{"formula": "BaAl₂GeS₆", "sg": "P1, triclinic", "case": "(110) slab", "xc": "r²SCAN", "surface formation energy [J/m2]": 0.53}
{"formula": "lime (calcia)", "xc": "derived from r2SCAN and from diffusion Monte Carlo on cohesion (with LDA's fixed nodes)", "cohesive energy density (CED) from diffusion quantum Monte Carlo [eV/Å³]": 0.399}
{"formula": "Mn₃CoSi₄", "sg": "R3, rhombohedral", "xc": "r²SCAN", "maximum local magnetic moment [μB]": 2.11, "net magnetization [T]": 0.79, "magnitude of the spin polarisation P at the Fermi energy [%]": 57, "energy gain of the FM state over the most stable alternative spin configuration [meV per magnetic atom]": 33.8}
{"formula": "bis(pentafluorophenyl)tellurium", "sg": "P2₁, monoclinic", "case": "(001) slab", "xc": "r2SCAN+D4", "surface formation energy [J/m2]": 0.09}
{"formula": "Si2BP", "sg": "I-42d", "xc": "AFQMC on cohesion (with the RPA's size correction)", "E_coh (AFQMC) [eV per atom]": 4.95, "correlation share of E_coh [%]": 37}
{"formula": "V₈Co", "sg": "I4/mmm, tetragonal", "case": "(411) slab", "xc": "r²SCAN", "surface formation energy [J/m2]": 2.81}
{"formula": "MgAl2SnN4", "sg": "I-42m", "xc": "G₀W₀@HSE06", "smallest direct quasiparticle gap from G0W0 on top of HSE06 [eV]": 4.14, "excess of the smallest direct quasiparticle bandgap over the fundamental one in one-shot GW from HSE06 [eV]": 0.00}
{"formula": "AlSI", "sg": "P2₁/m, monoclinic", "xc": "r²SCAN", "bulk elastic modulus [GPa]": 9}
{"formula": "AgMnAs₂O₇", "sg": "P2₁/c, monoclinic", "xc": "r2SCAN+U", "computed bandgap [eV]": 1.24}
{"formula": "Li₂BaGeSe₄", "sg": "I4̄2m, tetragonal", "xc": "HSE", "computed min. direct gap [eV]": 2.27, "expt.": "band gap = 2.4 eV (powder)"}
{"formula": "Y2Cu2O5", "sg": "Pna21", "case": "transition: Néel", "xc": "HSE06 fit to orders, Monte Carlo", "antiferromagnetic ordering temperature T_N by HSE06 total-energy mapping [K]": 16}
{"formula": "K₂PdF₅", "sg": "P4/mmm, tetragonal", "xc": "HSE", "computed bandgap [eV]": 2.84}
{"formula": "ScCuSi", "sg": "Pnma, orthorhombic", "case": "(100) slab", "xc": "r²SCAN", "workfunction [eV]": 2.23}
{"formula": "EuHfF₇", "sg": "P2₁/m, monoclinic", "xc": "r2SCAN+rVV10", "remark": "the magnetic order is undecided", "net magnetic moment μ [μ_B/atom]": 0.67}
{"formula": "NaCdAs", "sg": "P4/nmm, tetragonal", "xc": "AFQMC on the volume (with the RPA's size correction)", "bulk modulus from auxiliary-field quantum Monte Carlo [GPa]": 38.3, "volume from auxiliary-field quantum Monte Carlo [A^3/atom]": 23.46, "relative AFQMC correction to the equilibrium volume [%]": -0.6, "expt.": "NaCdAs (Pnma): volume = 22.71 Å³/atom (diffraction)"}
{"formula": "antiperovskite Ti₃AlN", "xc": "r²SCAN", "mass density [g/cm³]": 4.41, "energy above the convex hull of competing phases [meV per atom]": 55, "cohesive energy of the solid [eV per atom]": 5.52, "electronic density of states at the Fermi level N(E_F) [per eV per atom]": 0.78}